Computed values

Calculations on Au4Ag5In3 in P3m1, #156 with PET-OMat-S (machine-learned potential) yield a V/N of 19.0 Å³ per atom.
With WC, we obtain for rock-salt TiN in Fm-3m a V/N of 9.3 Å³ per atom. As measured, it has a volume of 9.51 Å³/atom (diffraction).
Calculations on Ni3Fe in C2/m, #12 with PBEsol yield a V/N of 10.6 Å³ per atom. When Ni3Fe (Pm-3m) is measured, the volume is 11.14 Å³/atom (diffraction).
With PBE+D3(BJ), we obtain for ScBP2 in P-3m1, #164 (-0.75% [0001] uniaxial strain) a V/N of 13.8 Å³ per atom.
Calculations on Ca2ZrTiO6 in P4/mmm, #123 with PBE yield a V/N of 13.0 Å³ per atom.
Calculations on Zr2NbN3 in P-3m1, #164 ((0001) biaxial strain, ε = +1%) with PBEsol yield a V/N of 11.5 Å³ per atom.
With PBE, we obtain for CrMoN2 in P3m1, #156 (-2% [1-100] uniaxial strain) a V/N of 9.1 Å³ per atom.
Calculations on InGaSe2 in P-6m2 (-0.8% biaxial strain in the (0001) plane) with r2SCAN+D3(BJ) yield a V/N of 26.7 Å³ per atom.
Calculations on Sr2ZrSnO6 in P4/mcc, #124 with PBEsol yield a V/N of 13.5 Å³ per atom.
Calculations on ScAuGe in P42/mmc with PBEsol yield a V/N of 20.7 Å³ per atom. In experiments on ScAuGe (P63mc), the volume is 18.34 Å³/atom (diffraction).
Calculations on PbGeSi10 in Cm, #8 with MACE-MPA-0 (machine-learned potential) yield a V/N of 22.1 Å³ per atom.
With Buckingham (force field), we obtain for rutile titanium dioxide ((001) biaxial strain, ε = -1%) a V/N of 10.0 Å³ per atom. Experiment gives unstrained TiO2 (P42/mnm) a volume of 10.41 Å³/atom (diffraction).